Simulation summary

Compound & Symmetry & Method & Cell volume per atom [Å³/atom] & observed \\
\hline
NbPtP & P-6m2 & DFT (PBE) & 16.0 & - \\
brizziite (NaSbO₃) & - & HSE06 hybrid DFT & 13.1 & volume = 12.92 Å³/atom (diffraction) \\
TiV₂C & #139 & DFT (PBE) & 12.4 & - \\
BaTa₂O₆ & #123 & r2SCAN meta-GGA & 14.1 & - \\
K₃GeClF₆ & #186 & r2SCAN meta-GGA & 17.4 & - \\
NaCl-type ZrAs & - & r2SCAN meta-GGA & 20.3 & ZrAs (P63/mmc): volume = 20.16 Å³/atom (diffraction) \\
Li₂O₂ & #189 & r2SCAN meta-GGA & 8.0 & Li2O2 (P63/mmc): volume = 8.37 Å³/atom (diffraction) \\
RbCu₂TaS₄ & #28 & r2SCAN meta-GGA & 26.7 & - \\